Fe6NiPd5 (#71)
functional: r²SCAN
electronic density of states at the Fermi level N(EF): 0.59 per eV per atom

ordered CaI0.5Br1.5 (#166)
functional: r2SCAN+rVV10 shifted to the HSE06 gap
direct absorption edge (α = 1 μm⁻¹): 5.33 eV
calculated E_onset − Eg: 0.23 eV
direct absorption edge (α = 10 μm⁻¹): 5.91 eV
α at 589 nm (direct transitions only): 0.00 per μm
ideal solar conversion efficiency of a 0.5 micron thick PV cell without phonon-assisted absorption: 0.0 %

PuMgRuRh (F-43m)
functional: r²SCAN
imaginary dielectric function ε2 (interband only) at 0.5 eV: 48
imaginary dielectric function ε2 (interband only) at 0.75 eV: 41
imaginary dielectric function ε2 (interband only) at 1 eV: 43
imaginary dielectric function ε2 (interband only) at 1.25 eV: 40
imaginary dielectric function ε2 (interband only) at 1.5 eV: 28
imaginary dielectric function ε2 (interband only) at 2 eV: 22

Rh3PtZn4 (#123)
functional: r²SCAN
number of electrons in occupied 4d states per Rh atom: 8.7
occupied Rh 4d band center relative to the Fermi level: -1.96 eV
number of electrons in occupied 5d states per Pt atom: 9.3
occupied Pt 5d band center relative to the Fermi level: -3.28 eV
number of electrons in occupied 3d states per Zn atom: 10
occupied Zn 3d band center relative to the Fermi level: -6.84 eV

Nb4AgAu5 (#123)
functional: r²SCAN
bulk modulus B: 173 GPa

V2O3 (C2/c)
functional: r2SCAN+U
ΔE to next VB (same spin): 0.00 eV

Ba2AgPuO6 (#87)
functional: r2SCAN+U
volume: 16 Å3/atom

Sr2Pt3O9 (I23)
functional: r²SCAN
average atomic basin volume of strontium from Bader analysis: 17.9 Å^3
average atomic basin volume of platinum from Bader analysis: 11.7 Å^3
average atomic basin volume of oxygen from Bader analysis: 13.2 Å^3

La3PtZn3 (#44)
functional: r²SCAN
intensity reflection coefficient at 450 nm: 48 %
intensity reflection coefficient at 550 nm: 60 %
intensity reflection coefficient at 633 nm: 61 %
intensity reflection coefficient at 650 nm: 62 %

KLiPbF4 (#11)
functional: r²SCAN
electron mass parallel to the b-axis: 0.66 m0
electron effective mass along [100]: 0.82 m0
effective mass of electrons along the ab-plane normal: 36 m0

ordered Sr0.5Ca0.5ZnGa (#164)
functional: r²SCAN
Zn–Ga nearest-neighbor distance: 2.62 Å
Ca–Zn nearest-neighbor distance: 3.05 Å
Sr–Ga nearest-neighbor distance: 3.43 Å

Ta2FeCo3 (R-3m)
functional: r²SCAN
saturation magnetization: 1.09 T
DOS spin polarization at EF: 3 %

Y2Pt2Ga (C2/c)
functional: r²SCAN
elastic modulus c46: 9.7 GPa

CuGaZrS3 (#63)
functional: r2SCAN shifted to the HSE06 gap
index of refraction for a-polarized light (589 nm): 3.75
index of refraction for b-polarized light (589 nm): 3.34
index of refraction for c-polarized light (589 nm): 3.84

NaSr3Sb2H (#71)
functional: r2SCAN+rVV10 shifted to the HSE06 gap
refractive index extrapolated to infinite wavelength: 2.72
electronic dielectric constant: 7.42
optical constant n at 589 nm: 3.25
long-wavelength Δn: 0.106
birefringence value (Δn) at λ = 589 nm: 0.137
direct absorption edge (α = 1 μm⁻¹): 1.59 eV

C2H8Co3O10S2 (P21/c)
functional: r2SCAN+rVV10 shifted to the HSE06 gap
refractive index at 589 nm for light polarized at 6° to a: 1.66
index of refraction for b-polarized light (589 nm): 1.70
n(589 nm) nearly ⊥ ab: 1.71

CrCoIr2 (#25)
functional: r²SCAN
D(EF) with spin-orbit interaction: 0.75 per eV per atom
cohesive energy with SOC: 5.30 eV per atom

C13H19NO4 (#4)
functional: HSE06
calculated band gap Eg: 4.8 eV

Sc6NiRu5 (Immm)
functional: r²SCAN
imaginary dielectric function ε2 (interband only) at 3 eV: 12
imaginary dielectric function ε2 (interband only) at 5 eV: 13

Ni3Si (trinickel silicide) (#194)
functional: r²SCAN
mean Bader charge on nickel atoms: -0.15 e
mean Bader charge on silicon atoms: 0.44 e

Rb4MgBr6 (#167)
functional: r2SCAN+rVV10
mean Bader charge on rubidium atoms: 0.84 e
mean Bader charge on magnesium atoms: 1.72 e
mean Bader charge on bromine atoms: -0.85 e

SrAg2AlS4 (#23)
functional: r²SCAN
real part of the dielectric function at 633 nm: 3.6
absorptive part ε2 of the complex permittivity for 633 nm light: 2.2

RbPuSnBr6 (#1)
functional: r2SCAN+rVV10
volume: 34 Å3/atom

AmOF (R-3m)
functional: r²SCAN
maximum local spin magnetic moment μ_spin within a sphere: 5.41 μB

K3AsBr6 (P21/c)
functional: r2SCAN+rVV10
As–Br nearest-neighbor distance: 2.65 Å
K–Br nearest-neighbor distance: 3.15 Å

Sr15Pd5O24 (#155)
functional: r²SCAN
ΔHf: -2.3 eV per atom

CaPt3 (R-3m)
functional: r²SCAN
bare intraband plasma frequency ħω_p: 3.71 eV
smallest eigenvalue of the unscreened plasma frequency tensor: 2.40 eV
plasmonic quality factor −ε1/ε2 at 633 nm: 0.45
solar absorptance of an opaque sample: 34 %
luminous transmittance of a 10 nm thick film: 22 %
spectral width of the indefinite-permittivity range: 0.00 eV

Au2Sb (#12)
functional: r²SCAN
Vzz(Sb): -4.68 ×10²¹ V/m²
(Vxx − Vyy)/Vzz at the Sb site: 0.13
unsigned quadrupole coupling constant (QCC) of Sb: 61.4 MHz
highest nuclear quadrupole resonance frequency of antimony: 18.4 MHz

CsAc(SO4)2 (#11)
functional: HSE06
calculated band gap Eg: 7.5 eV

K2Cu3MgF12 (#166)
functional: r²SCAN
current spin polarisation P: -62 %

C8H2O3Cl2 (#15)
functional: r2SCAN+rVV10
volume: 12 Å3/atom
experiment: volume 13.32 Å³/atom (297 K, diffraction)

BaMg4Sn2 (#136)
functional: r²SCAN
shear modulus G: 23.8 GPa
Young's modulus: 59.7 GPa
Poisson's coefficient ν: 0.25
density ρ: 4.06 g/cm3
modulus of hydrostatic compression: 40.5 GPa
universal elastic anisotropy (AU): 0.20